DFT-PBEsol predicts that Ti2MoAl2 (Amm2, no. 38) has a V/N of 15.6 Å3/atom.
BLYP gives Ba2TiSnO6 (Fm-3m, no. 225) (at 6 GPa) a V/N of 13.9 Å3/atom.
DFT-PBEsol predicts that Cr2O (P-3m1, no. 164) (remark: not the ground state; doubtful) has a V/N of 9.2 Å3/atom.
optPBE-vdW predicts that Ca2MgAsSb (Cmc21, no. 36) has a V/N of 28.3 Å3/atom.
r2SCAN+D3(BJ) predicts that calcium thioaluminate (R-3m, no. 166) has a V/N of 22.0 Å3/atom.
DFT-HSE06 gives Ba3Hf3Sb2P4 (P-1, no. 2) a V/N of 27.0 Å3/atom.
Experiment gives SO2 (Aea2) at ambient pressure a volume of 18.45 Å³/atom (143 K, diffraction). r2SCAN+D3(BJ) predicts that SO2 (Aea2) (at 3 GPa) has a V/N of 14.7 Å3/atom.
DFT-r2SCAN gives Ti2Pt2AlSb (I-42d, no. 122) a V/N of 18.8 Å3/atom.
TM predicts that NaPbIrH6 (P3m1, no. 156) has a V/N of 11.0 Å3/atom.
DFT-HSE06 predicts that Ag2ZnSnS3Se (Cm, no. 8) has a V/N of 24.0 Å3/atom.
DFT-HSE06 predicts that Mg2Pb3S5 (R-3m, no. 166) (+1% uniaxial deformation along [1-100]) has a V/N of 22.9 Å3/atom.
MACE-MPA-0 (machine-learned potential) predicts that Au6LiAg (Cmmm) (-0.75% uniaxial strain along [010]) has a V/N of 17.6 Å3/atom.